Calculated properties

Si3Ge7 [I-4m2], +0.8% uniaxial strain along [100]; HSE06; atomic volume: 22.0 Å^3/atom
NbRb₃O₄ [No. 121]; BEEF-vdW; atomic volume: 25.6 Å^3/atom
hexagonal Gd2O3 [P-3m1], +1% biaxial strain in the (10-10) plane; rigid-ion Morse (force field); atomic volume: 14.9 Å^3/atom; vs experimental value: unstrained Gd2O3 (Ia-3): volume 15.80 Å³/atom (293 K, diffraction)
WSnPtS6 [P3m1]; TASK; mean density of states in a window of roughly ±0.2 eV centred on E_F: 0.151 states/eV per atom
Cs₃H₂F [No. 164]; PBEsol; Poisson's ratio (Hill): 0.246; longitudinal sound speed in the polycrystalline material: 2.536 km s⁻¹; S-wave velocity of the polycrystalline material: 1.471 km s⁻¹; θ_D from elastic constants: 158.2 K
CuBa₂Ge₂O₇ [No. 113]; PBEsol (remark: doubtful: the gap is so narrow that the bands may be inverted); hole effective mass (harmonic mean over directions): 1.448 mₑ
CrAg₂O₂ [No. 164], all spins aligned parallel; LDA+U+SOC; mean density of states in a window of roughly ±0.4 eV centred on E_F: 0.312 states/eV per atom; largest local magnetic moment (spin contribution): 2.740 Bohr magnetons; maximum absolute local orbital moment: 0.036 Bohr magnetons
SnBiSe3 [R-3]; optPBE-vdW; atomic volume: 31.1 Å^3/atom